DFT results

Al<sub>3</sub>InGa<sub>2</sub>N<sub>6</sub> (P1), neutral gallium vacancy (site 2 of 2), 36-atom supercell; DFT-LDA; calculated widest DOS gap near the Fermi level E<sub>F</sub>: 1.772 eV; calculated E<sub>LUMO</sub> − E<sub>HOMO</sub>: 0.000 eV
B<sub>2</sub>NAs (C2/m), +3% biaxial strain in the (010) plane, indexed on the ordered cell; DFT (PBEsol); average DOS within approximately ±0.4 eV of the Fermi level: 0.124 states/eV per atom
K2PtH4 (I4/mmm), (100) surface, 11.3 Å film; HSE06@PBE; calculated E<sub>g</sub> (direct): 3.819 eV
ordered Ba<sub>0.25</sub>Sr<sub>0.75</sub>SnO<sub>3</sub> (P-42m); MACE-MPA-0 (machine-learned potential); highest Γ-point phonon frequency of the simulation cell: 708.1 1/cm
magnesium oxide(001) slab (Fm-3m), 8.4 Å thin film; DFT (PBEsol); average nearest-neighbor distance ⟨d<sub>NN</sub>⟩: 2.101 angstrom; film thickness measured between the outermost atomic centers: 6.381 angstrom; shortest interatomic contact: 2.092 angstrom
Mg<sub>2</sub>Pr (I4<sub>1</sub>/amd); DFT (PBE); a-axis lattice constant: 6.182 angstrom; c-axis length: 8.710 angstrom; density ρ: 3.782 g/cc; average nearest-neighbor distance ⟨d<sub>NN</sub>⟩: 3.261 angstrom; average distance between Pr and its 16 nearest neighbours: 3.660 angstrom
ordered PtCoGa<sub>1.5</sub>Al<sub>1.5</sub> (Pm); DFT (PBE); density ρ: 8.751 g/cc; average nearest-neighbor distance ⟨d<sub>NN</sub>⟩: 2.474 angstrom; a-axis lattice constant: 5.102 angstrom; b: 4.137 angstrom; c-axis length: 7.175 angstrom; lattice parameter β (conventional cell): 90.03 °
ordered Sc<sub>0.5</sub>Ga<sub>0.25</sub>Al<sub>0.25</sub>N (P4/mmm); DFT (PBEsol) (remark: doubtful); ε<sub>∞</sub> (isotropic average): 11.62; mean long-wavelength refractive index: 3.409
ordered Hf<sub>0.5</sub>Zr<sub>0.5</sub>O<sub>2</sub>, thin film exposing the (001) face, approximately 8 Å in thickness, {101}-oriented with respect to the parent tetragonal axes; DFT-LDA; ionization energy: 6.67 eV
ScTaC<sub>2</sub>(11-20) slab (R-3m), 9.5 Å thin film; DFT (PBE); average DOS within approximately ±0.2 eV of the Fermi level: 0.278 states/eV per atom
selenium (P3<sub>1</sub>21); DFT-LDA; cell volume per atom: 23.1 Å³ per atom [measured: volume = 27.26 Å³/atom (diffraction)]
BaSrTiO<sub>4</sub>(100) slab (I4mm), 3.9 Å thin film; DFT (PBE); calculated E<sub>g</sub> (direct): 2.962 eV
GeSiN<sub>2</sub>O(100) slab (P2<sub>1</sub>), 9.6 Å thin film; PBE+D3(BJ); ionization energy: 6.71 eV
beta-sodium borohydride(001) slab (P4<sub>2</sub>/nmc), 11.6 Å thin film; DFT (PBEsol); calculated E<sub>g</sub> (direct): 5.787 eV
Ta4InTe4Se4 (F-43m), (001) surface, 16.8 Å film; DFT (r2SCAN); average DOS within approximately ±0.2 eV of the Fermi level: 0.418 states/eV per atom
HfNCl, Nb substituting for Hf in a sheet, 1 in 8; DFT (PBE); a-axis lattice constant: 3.587 angstrom; distance between the outermost atomic planes: 6.192 angstrom; change in the in-plane area per atom: -0.034 %
lead metaantimonate (P-31m); TPSS (remark: doubtful: it includes the strain energy of another functional's geometry); ΔH<sub>f</sub>: -1.50 eV per atom
D019 Mg<sub>0.25</sub>Cd<sub>0.75</sub> (P6<sub>3</sub>/mmc); DFT (r2SCAN); average DOS within approximately ±0.2 eV of the Fermi level: 0.296 states/eV per atom
ordered BiSbSe<sub>0.5</sub>S<sub>0.5</sub>Te<sub>2</sub> (Cm); MACE-MPA-0+D3(BJ) (machine-learned potential) (remark: without LO-TO splitting); ω<sub>max</sub>(Γ): 208 1/cm
WCrSi<sub>4</sub>(100) slab (C2/m), 7.7 Å thin film; DFT (PBEsol) (remark: doubtful); WF: 4.40 eV
PbSnTe<sub>2</sub> (C2/m); MACE-MPA-0 (machine-learned potential); cell volume per atom: 34.1 Å³ per atom
MnBi<sub>2</sub>Se<sub>2</sub>Te<sub>2</sub> (P1), sulfur atom occupying a selenium lattice site (next to 3 Bi), 1 in every 8 substituted; B3LYP; total magnetization of the cell: 0.000 Bohr magnetons; largest local spin magnetic moment μ<sub>spin</sub>: 4.385 Bohr magnetons
FeNi<sub>3</sub>ZnAl<sub>3</sub>(110) slab (P4mm), 8.3 Å thin film; DFT (PBE); average DOS within approximately ±0.2 eV of the Fermi level: 0.686 states/eV per atom; spin polarization ratio near the Fermi energy: -15.12 %; largest local spin magnetic moment μ<sub>spin</sub>: 2.083 Bohr magnetons
wolframite indium tantalate(001) slab (P2/c), 5.2 Å thin film; DFT (PBE); electron affinity (EA): 4.28 eV
ordered Mo<sub>0.25</sub>W<sub>0.75</sub>GeSi (I4mm); PET-OMat-S (machine-learned potential); bulk elastic modulus: 184 GPa
TaWMo<sub>2</sub> (Fm-3m); EAM (force field); lowest zone-centre optic mode frequency (negative when imaginary): 160.3 1/cm
VTaC<sub>2</sub> (P4/mmm); DFT (r2SCAN); average DOS within approximately ±0.2 eV of the Fermi level: 0.498 states/eV per atom; ⟨v<sub>F</sub>⟩: 5.280 10⁵ m/s
manganese sulfide(001) slab (Fm-3m), 14.9 Å thin film; LDA (VWN) (remark: not the ground state); total magnetic moment per atom: 2.04 Bohr magnetons per atom
Ru2Al3, (001) film, about 7 Å thick, with Co for the outermost Al; DFT (PBEsol); average DOS within approximately ±0.2 eV of the Fermi level: 1.627 states/eV per atom; spin polarization ratio near the Fermi energy: -33.72 %; largest local spin magnetic moment μ<sub>spin</sub>: 1.984 Bohr magnetons
bismuth antimonide(11-20) slab (R3m), 11.2 Å thin film; HSE06@PBE (remark: doubtful: the step to a band edge, which was taken from another method's bands, may not hold here); calculated E<sub>g</sub> (direct): 0.387 eV
YGa<sub>3</sub>(0001) slab (P6<sub>3</sub>/mmc), 6.8 Å thin film; DFT (PBEsol) (remark: doubtful); average DOS within approximately ±0.2 eV of the Fermi level: 0.420 states/eV per atom
Cd3SSeTe (P3m1, No. 156), neutral Cd monovacancy (next to 1 S and 3 Te), 24-atom cell, from the pure elements; SevenNet-0 (machine-learned potential); ΔE<sub>f</sub>: 1.87 eV